Rh-Pd compound RhPd (space group R-3m, rhombohedral) by DFT-PBEsol → lattice parameter along the a axis 2.709 Å, c-axis length 26.45 Å, calculated density 12.41 g cm⁻³, average distance from each atom to its closest neighbor 2.665 Å, shortest interatomic contact 2.621 Å
Cu2SnS3 (space group Cc) by DFT (r2SCAN) → lattice parameter along the a axis 6.642 Å, b-axis lattice constant 11.50 Å, c-axis length 6.665 Å, lattice angle β of the conventional cell 109.7 degrees [experiment: a = 6.66, b = 11.54, c = 6.66 Å (powder, XRD, on the paper's own axes)]
platinum nickel silicide PtNiSi2 (space group Pmn2_1, orthorhombic) by DFT-PBE → lattice parameter along the a axis 3.520 Å, b-axis lattice constant 5.411 Å, c-axis length 5.850 Å, calculated density 9.236 g cm⁻³, average distance from each atom to its closest neighbor 2.369 Å, shortest interatomic contact 2.365 Å
SnPbSi6 (space group R3m) by DFT-PBE → lattice parameter along the a axis 8.224 Å, c-axis length 9.960 Å, calculated density 4.222 g cm⁻³, average distance from each atom to its closest neighbor 2.467 Å, shortest interatomic contact 2.420 Å